DFT results

Calculations on the (100) surface of LaRhGe3 [I4mm] (4.4 Å film) with r2SCAN yield a surface formation energy of 1.07 J/m^2. Calculations on BiPbBaSbS$_{6}$ [Cm] with PET-MAD-S 1.6 (machine-learned potential) yield a cell volume per atom of 26.6 A^3/atom. With PBEsol, we obtain for the (100) facet of tetragonal strontium titanium trioxide [I4/mcm] (8.2 Å slab) a theoretical direct gap E$_{g}$,dir of 2.474 eV. Experiment gives bulk SrTiO3 (I4/mcm) a band gap of 3.2 eV (single crystal, 4.2 K, spectroscopic ellipsometry). Calculations on PbSnSe2 [R-3m] with PBE yield a cell volume per atom of 28.8 A^3/atom. Calculations on the (11$\bar{2}$0) facet of silver gallate [P3m1] (6.2 Å slab) with LDA yield a theoretical band-gap energy of 0.86 eV. When bulk AgGaO2 (α, delafossite, R-3m) is measured, the band gap is 2.38 eV. Calculations on a neutral Li interstitial in Al3BN4 [P-42m] (under +2.4% of biaxial strain in the (001) plane, 32-atom cell) with PBE yield a theoretical largest spacing between adjacent energy levels near the Fermi level of 1.476 eV and a theoretical HOMO-LUMO energy gap ΔE$_{HL}$ of 0.055 eV. Calculations on $\mathrm{Au_{Tl}}$ (site 2 of 3) in Tl$_{5}$Th$_{3}$ [Cmcm] (substitution level 1/20) with r2SCAN yield an energy of substitution of -0.78 eV. Calculations on the (0001) facet of D019 SnTi$_{3}$ (4.8 Å slab) with PBE yield a nearest-neighbor distance averaged over all atoms of 2.761 angstrom, a film thickness measured between the outermost atomic centers of 3.022 angstrom and a separation of the closest pair of atoms of 2.682 angstrom. Calculations on the (010) facet of ordered Sn$_{0.5}$Si$_{0.5}$O$_{2}$ [Cmmm] (6.4 Å slab) with HSE06@PBE yield a theoretical band-gap energy of 3.50 eV. With PBE, we obtain for neutral $\mathrm{V_{As}}$ (site 3 of 3) in GaInPAs [P3m1] (36-atom supercell, elemental reference states) a defect formation energy of 1.76 eV. Calculations on a sheet of HfSTe [P3m1] (1 layer) with PBE yield a density of states within about 0.2 eV of the Fermi energy of 0.156 states/eV per atom. With PBE, we obtain for the (11-20) surface of BaPtSb [P-6m2] (4.5 Å film) an electron work function of 3.39 eV. Calculations on Sn$_{3}$HfO$_{8}$ [P3m1] with PBE yield a cell volume per atom of 29.7 A^3/atom. With PBE, we obtain for the (001) surface of BaPtGe [P213] (13.7 Å film) an electron work function of 2.96 eV. Calculations on LaRu3Si2 [P6/mmm] with PBEsol yield an a of 5.624 angstrom and a unit cell dimension c of 3.573 angstrom. As measured, LaRu3Si2 (P6/mmm) has a = 5.676, c = 3.558 Å (powder XRD at room temperature). With LDA, we obtain for beta-GaSe [P63/mmc] a hole eff. mass (directional harmonic avg.) of 0.169 m0. When it is measured, the hole mass is 0.2 m_e (hexagonal, along c). With PBEsol, we obtain for LuSi$_{2}$NbO$_{8}$ [I$\bar{4}$m2] an a of 6.592 angstrom and a unit cell dimension c of 5.926 angstrom. With LDA, we obtain for a 2D form of Sb$_{2}$SeTe$_{2}$ [R3m] (1L) (remark: doubtful) an ionization energy of 5.16 eV. With PBE+D3(BJ), we obtain for ordered Sb$_{2}$S$_{1.5}$Se$_{1.5}$ [P2$_{1}$/m] an effective mass of electrons of 0.39 m0. Calculations on a (111) slab of Ac$_{3}$La (approx. thickness 9 Å, Y instead of the outermost Ac) with PBEsol yield a density of states within about 0.2 eV of the Fermi energy of 2.142 states/eV per atom. With r2SCAN, we obtain for the (001) surface of C49 HfSi2 [Cmcm] (3.6 Å film) a density of states within about 0.2 eV of the Fermi energy of 0.579 states/eV per atom. Calculations on Co substituting for Ru (site 3 of 5) in MoRu4 [P-6m2] (12.5% Co) with LDA yield a density of states within about 0.4 eV of the Fermi energy of 1.000 states/eV per atom, a spin polarization near the Fermi level of -1.20 % and a maximum site-projected spin moment of 0.945 μB. With PBE, we obtain for ordered Cs$_{0.75}$K$_{0.25}$Cl [Pm$\bar{3}$m] a cell volume per atom of 41.7 A^3/atom. With PBE+D3(BJ), we obtain for Bi2Te2Se [R-3m] an a of 4.298 angstrom and a unit cell dimension c of 29.74 angstrom. Measurements on it find a = 4.298 Å (tetradymite type).